DFT results

Calculations on TiW<sub>8</sub> (space group I4/mmm, no. 139) with r2SCAN yield a hyperbolic bandwidth of 0.00 eV, a CIELAB chroma C*<sub>ab</sub> of 3, a perceptual lightness L* of 79, an a* of 2, a CIE 1976 colour parameter b* of 2 and a smallest eigenvalue of the plasma frequency tensor of 5.82 eV.
Calculations on Sc<sub>3</sub>Si<sub>2</sub> (space group P4/mbm, no. 127) with r²SCAN+rVV10 (remark: the magnetic order is undecided) yield a magnetic moment per atom of 0.12 μB/atom.
Calculations on the Bi<sub>2</sub>Te<sub>2</sub>S(100) surface (space group Pnma, no. 62) with r²SCAN+rVV10 yield an ionization potential (IP) of 5.21 eV.
Calculations on SnGeO<sub>3</sub> (space group R-3, no. 148) with strained cells' stresses (r²SCAN+rVV10) yield a longitudinal elastic modulus (AMSET input) of 93 GPa.
With r2SCAN, we obtain for V<sub>2</sub>Al (space group Fmmm, no. 69) a formation energy per atom of -0.18 eV per atom.
Calculations on SrCuScS<sub>3</sub> (space group Cmcm, no. 63) with HSE06 yield a calculated energy gap of 1.93 eV. Experimentally, it has a band gap of 2.24 eV (powder, diffuse reflectance).
Calculations on HgCdSeS (space group I2<sub>1</sub>2<sub>1</sub>2<sub>1</sub>, no. 24) with r2SCAN yield a formation energy per atom of -0.50 eV per atom.
With r2SCAN, we obtain for AgCuZnSiTe<sub>4</sub> (space group I-4, no. 82) (temperature: 300) a lattice thermal conductivity along the most conductive direction at 300 K (BTE, r2SCAN) of 3.28 W/(m·K), a lattice contribution to the thermal conductivity at 300 K (directional average, single isotope per element, r2SCAN + BTE) of 3.22 W/(m·K), a 4-phonon to total scattering rate ratio for heat-carrying modes (phonon BTE, r2SCAN, 300 K) of 18.1 %, a r2SCAN BTE mean free path Λ<sub>50</sub> at 50% thermal conductivity accumulation at 300 K of 99.0 nm, an a-axis lattice thermal conductivity at 300 K (r2SCAN, phonon BTE) of 3.28 W/(m·K) and a phonon thermal conductivity along b at 300 K from r²SCAN Boltzmann transport calculations of 3.28 W/(m·K).
With r2SCAN, we obtain for the (001) surface of zabuyelite (Li<sub>2</sub>CO<sub>3</sub>) (space group C2/c, no. 15) an ionization potential (IP) of 6.39 eV.
Calculations on Bi<sub>2</sub>Sb<sub>2</sub>Te<sub>3</sub>Se<sub>3</sub> (space group R3m, no. 160) with r²SCAN, of the electrons alone, at long wavelengths yield an optical birefringence of 1.163 and a refraction index of 4.736.
Calculations on PdCrTiO6 (space group P42nm) with r²SCAN+U yield a formation energy per atom of -1.94 eV per atom.
Calculations on the Li<sub>4</sub>Sn<sub>3</sub>(112) surface (space group Immm, no. 71) with r2SCAN yield a work function φ of 3.63 eV.